According to r2SCAN+D3(BJ), W₂S₃Se (Cm, #8) ((100) biaxial strain, ε = +2.4%) (remark: doubtful) has an average electron effective mass of 0.42 m0. According to optB88-vdW, CdLaPS (R-3m, #166) (+5.4% shear, axes [0001] and [1-100]) has an average electron effective mass of 0.18 m0. At the GAM level, BeTe (F-43m, #216) (+2.4% axial strain in the [110] direction) shows an average electron effective mass of 0.43 m0. According to PBEsol, Zn5CdSiO8 (Immm) has an average electron effective mass of 0.22 m0. According to r2SCAN, YAlO3 (Pnma) (+1% biaxial strain in the (001) plane) (remark: doubtful) has an average electron effective mass of 1.81 m0. According to mBEEF, Sr2LuInTe4 (P2/m) has an average electron effective mass of 0.44 m0. As measured, unstrained Bi2O2Se (I4/mmm) has an electron mass of 0.37 m_e (along c). According to HSE06, Bi2O2Se (I4/mmm) (+1.5% uniaxial strain along [100], other dimensions held) has an average electron effective mass of 0.18 m0. According to r2SCAN+rVV10, GaYI₂Cl₂ (P-1, #2) ((001) biaxial strain, ε_∥ = +2%, ε_⊥ = 0) (remark: doubtful) has an average electron effective mass of 1.42 m0.